Computed values

| crystal | symmetry | functional | maximum local magnetic moment [μ_B] | saturation magnetisation μ_0M_s [T] | energy change from FM to the most stable non-FM ordering [meV per magnetic atom] | observed |
|---|---|---|---|---|---|---|
| Fe2 O5 P1 | C2/c, No. 15 | r2SCAN+U | 3.93 | 0.00 | -58 | Fe2 O5 P1 (Pnma): ordered moment 4.22 μB (for Fe, the larger of two iron sites, at 12.1 K) |